Calculated properties

When hexagonal As1 Ni6 P3 Sc1 in P-6m2 is calculated with PBE, the lattice parameter a is 6.706 angstrom, the c-axis lattice parameter is 3.551 angstrom, the D_calc is 6.784 g cm⁻³, the average distance from each atom to its closest neighbor is 2.325 angstrom, the distance from nickel to the closest atom in its first coordination shell is 2.198 angstrom and the longest Ni–neighbour distance in the first coordination sphere is 2.771 angstrom.

We ran LDA on trigonal Se4 Sn1 V1 in P-3m1 (biaxially strained by -1.2% in the (0001) plane) and found that its magnetic moment is 0.17 μB/atom.

When Ni is calculated with PBE, the elastic stiffness c12 is 160.7 GPa, the elastic stiffness c44 is 133.0 GPa, the largest single-site spin moment (m_max) is 0.659 μ_B, the VRH Poisson's ratio is 0.292, the polycrystalline longitudinal sound velocity is 6.066 km/s and the speed of sound (shear waves, polycrystal) is 3.285 km/s. When it is measured, the C12 is 152 GPa (single crystal, 293 K, adiabatic), the C44 is 125 GPa (single crystal, 300 K), the ordered moment is 0.6 μB (for Ni, reduced to saturation at 0 K), the Poisson's ratio is 0.32 (fcc, polycrystal, derived from measured elastic moduli), the longitudinal speed of sound is 5814 m/s (polycrystal, hard) and the transverse speed of sound is 3.15 km/s.

We ran r2SCAN on hexagonal Co6 P4 Zn1 in P-6m2 and found that its D_calc is 7.449 g cm⁻³, its average distance from each atom to its closest neighbor is 2.250 angstrom, its lattice parameter a is 6.547 angstrom, its c-axis lattice parameter is 3.260 angstrom and its average distance from the Zn site to its 12 nearest neighbors is 2.708 angstrom.